DFT results

Cu2TiSc [P4/mmm, #123]; r2SCAN; volume: 15.7 Å³/atom
PtCaO3 [P6_3mc, #186]; evGW0@r²SCAN; computed band gap: 3.99 eV
TiIn7 [Fm-3m]; optB88-vdW; volume: 24.5 Å³/atom
Ba2UCoS6 [Fm-3m]; PBEsol; lowest optical phonon at the zone centre (negative if imaginary): -52.68 cm⁻¹
Sn2InSb3 [Cm, #8], in the unit cell of AuSn2Sb3; PBEsol; mean distance to the nearest neighbour: 2.889 Å; mean distance from the In site to its 4 nearest neighbours: 2.846 Å
AuHf4GeC2 [P-6m2, #187], (0001) plane strained biaxially by +3%; r²SCAN+SOC; volume: 16.6 Å³/atom
Ga2NiFe [P4/mmm, #123]; PBEsol; density of states within about 0.2 eV of the Fermi level: 0.518 states/eV per atom; mean Fermi velocity: 3.334 10⁵ m/s
CoMn [Pm-3m, #221]; rSCAN; computed band gap: 0.00 eV
Gd2S3-type Y2O3, -2% [010] uniaxial strain; PBEsol; volume: 12.4 Å³/atom [experiment: unstrained Y2O3 (Ia-3): volume 14.90 Å³/atom (295 K, diffraction)]
Ti3Mo2Al [P4/mmm]; WC; computed band gap: 0.00 eV
GaHg2CsTe4 [I222, #23]; r2SCAN; bulk modulus: 13 GPa
Sc4RuNi2Zn [R-3m]; MACE-MPA-0 (machine-learned potential); bulk modulus: 101 GPa